Computed values

monoclinic W15Te6Se10S14 in Cm was studied in an independent-particle absorption spectrum (r2SCAN, shifted to HSE06's gap), where its computed height of the onset of absorption above the band gap equals 1.18 eV, its birefringence at 589 nm equals 1.085 and its refractive index at 589 nm equals 4.27.
Within HSEsol, SiC in Pbam is found to have a volume of 10.4 Å³ per atom. Experiment gives SiC (24-layer polytype, R3m) a volume of 10.37 Å³/atom (diffraction).
Within derived from AMSET without the carriers' screening of phonons (r2SCAN's bands fitted to HSE06's, with spin-orbit coupling), and from the phonons' Boltzmann equation (r2SCAN), tetragonal Cu3HgZn2GaSiTe8 in P-4 (temperature: 300) is found to have a peak figure of merit with holes at 600 K for the lattice scaled from 300 K of 0.62.
CoFeAu2O4 in P2/m was studied in r2SCAN+U, where its largest atomic moment equals 3.97 μB, its magnetisation equals 0.00 T and its lead of parallel spins over the best other order equals -12 meV per magnetic atom.
Within Meep, on r2SCAN with the gap of HSE06, monoclinic InTi2O5 in C2/m (gap: HSE06, wavelength: 250, period: 100, width: 30, height: 150) is found to have a wire-grid extinction ratio at 250 nm of 33.8 dB and a wire-grid transmittance at 250 nm of 44 %.
a (0001)-oriented hexagonal LaGaC3 surface in P6/mmm was studied in r2SCAN, where its surface energy equals 0.71 J/m².
monoclinic MoO(SO4) in P2_1/m was studied in r2SCAN+U, where its energy of formation equals -1.72 eV per atom.
trigonal ZnSc9N10 in P-3m1 was studied in r2SCAN, with a core hole, where its mean Sc 2p3/2 binding energy with a core hole equals 397.84 eV and its range of the Sc 2p3/2 binding energies over the sites equals 0.89 eV.
Within r2SCAN+U, monoclinic VWO4 in C2/m is found to have a bulk modulus of 175 GPa.
Within r2SCAN+rVV10, the (102) surface of Sr2PH in P21/c is found to have a surface energy of 0.65 J/m².
Within HSE06+D3, PdSnSe4 in P2/c is found to have an energy of formation of -0.38 eV per atom.
Within r2SCAN+U, the (20-23) face of hexagonal MnS (manganese sulfide) in P6_3/mmc is found to have a surface energy of 0.69 J/m².
trigonal Mg2In4Se3S5 in P3m1 was studied in ensemble Monte Carlo (on r2SCAN's valleys corrected by HSE06), where its mean velocity of electrons over their first 50 nm at 100 kV/cm equals 2.08 10⁷ cm/s and its drift velocity of electrons at 100 kV/cm equals 1.53 10⁷ cm/s.
Within Boltzmann equation in PET-OMat, on a structure that the potential relaxed and DFT didn't, monoclinic Li2NiTiO4 in P2/c (temperature: 300) is found to have a share of the lattice thermal conductivity that is tunnelling between modes at 300 K by the Boltzmann equation in a learned potential of 19.77 %, a share of the heat-carrying phonons' scattering that is by four-phonon collisions at 300 K by the Boltzmann equation in a learned potential of 23.2 %, a free path beyond which half of the heat is carried at 300 K by the Boltzmann equation in a learned potential of 18.9 nm, a lattice thermal conductivity along a at 300 K by the Boltzmann equation in a learned potential of 4.69 W/(m K), a lattice thermal conductivity along b at 300 K by the Boltzmann equation in a learned potential of 3.42 W/(m K) and a lattice thermal conductivity along c at 300 K by the Boltzmann equation in a learned potential of 4.83 W/(m K).
Within r2SCAN, K2NaPO4 in Pnma is found to have a net moment of 0.00 μB per atom.
Within r2SCAN+rVV10, HgNbHS2 in P-6m2 is found to have a volume of 17.6 Å³ per atom.
Within r2SCAN+rVV10, a (100)-oriented orthorhombic Sb2TeS2 surface in Pnma is found to have a surface energy of 0.17 J/m².
Within r2SCAN, trigonal Ac4IrCTeI in P3m1 is found to have a shear modulus of 18 GPa and a Young's modulus of 48 GPa.
Within r2SCAN, cubic MgZnC in F-43m is found to have a volume of 12.1 Å³ per atom.
Within r2SCAN, tetragonal Rb3Zn4As4Br in P4/mmm is found to have a net moment of 0.00 μB per atom.
a (112)-oriented orthorhombic YTcRu surface in Ima2 was studied in r2SCAN, where its surface energy equals 2.02 J/m².
a (110)-oriented cubic Si16C15N surface in I-43m was studied in r2SCAN, where its surface energy equals 2.91 J/m².
Within strained cells' levels (r2SCAN, without spin-orbit coupling), BeGeN2 in Pna21 is found to have a holes' deformation potential of 2.7 eV.
Within Boltzmann equation in PET-MAD, on a structure that the potential relaxed and DFT didn't, tetragonal SiO2 (silica) in I-42d (temperature: 600) is found to have a share of the lattice thermal conductivity that is tunnelling between modes at 600 K by the Boltzmann equation in a learned potential of 12.00 %, a share of the heat-carrying phonons' scattering that is by four-phonon collisions at 600 K by the Boltzmann equation in a learned potential of 33.0 %, a free path beyond which half of the heat is carried at 600 K by the Boltzmann equation in a learned potential of 4.7 nm, a lattice thermal conductivity along a at 600 K by the Boltzmann equation in a learned potential of 6.49 W/(m K), a lattice thermal conductivity along b at 600 K by the Boltzmann equation in a learned potential of 6.49 W/(m K) and a lattice thermal conductivity along c at 600 K by the Boltzmann equation in a learned potential of 5.57 W/(m K).
Within r2SCAN, Zr8N7 in Fm-3m is found to have a logarithmic mean energy of the phonons that couple in r2SCAN of 28.9 meV, a London penetration depth without defects in r2SCAN of 69 nm, a coherence length without defects of 38 nm, a spread of the superconducting gap over the Fermi surface in r2SCAN of 53 % and a product of λ and the phonons' mean square energy in r2SCAN of 990 meV².
Within r2SCAN+rVV10, rhombohedral K2SrMo2O8 in R-3m is found to have a density of 3.86 g/cm³ and a cohesive energy of 5.48 eV/atom.
Zn2GaGeI3 in Pmm2 was studied in r2SCAN, where its electron mass in the lightest direction equals 0.17 mₑ, its electron mass in the heaviest direction equals 0.30 mₑ, its density-of-states mass of the electrons equals 0.20 mₑ, its electrons' distance to the next band at their edge equals 0.94 eV, its electrons' least distance to the next band, among the states near their edge equals 0.82 eV and its distance from the electrons' edge to the other spin's equals 0.00 eV.
tetragonal Rb2ZrAs2 in P4_2/mcm was studied in HSE06 with spin-orbit coupling, where its computed band gap equals 1.12 eV.
Within r2SCAN, LiAuAl2 in Fm-3m is found to have a spin polarisation of the current, negative for the minority spin of 0.00 %, a lowest plasma frequency of any direction of 4.75 eV, a highest plasma frequency of any direction of 4.75 eV, a resistivity times mean free path of 20.6 10⁻¹⁶ Ω m², a resistivity times mean free path, along the best axis of 20.6 10⁻¹⁶ Ω m² and a resistivity times mean free path, along the worst axis of 20.6 10⁻¹⁶ Ω m².
hexagonal ZnB4N4 in P-6m2 was studied in r2SCAN+rVV10, from the optical spectrum, where its plasma energy of the free electrons equals 3.02 eV.
rhombohedral Lu2SbSe in R-3m was studied in r2SCAN+rVV10, where its shear modulus equals 49 GPa and its Young's modulus equals 121 GPa.
Within r2SCAN+U, orthorhombic NiCr2O7 (nickel dichromate) in Cmcm (temperature: 300) (remark: without scattering by spins) is found to have a lattice thermal conductivity in its best direction at 300 K by the Boltzmann equation in r2SCAN+U of 1.94 W/(m K), a mean lattice thermal conductivity with one isotope of each element at 300 K by the Boltzmann equation in r2SCAN+U of 1.43 W/(m K), a lattice thermal conductivity along a at 300 K by the Boltzmann equation in r2SCAN+U of 1.94 W/(m K), a lattice thermal conductivity along b at 300 K by the Boltzmann equation in r2SCAN+U of 1.13 W/(m K) and a lattice thermal conductivity along c at 300 K by the Boltzmann equation in r2SCAN+U of 1.21 W/(m K).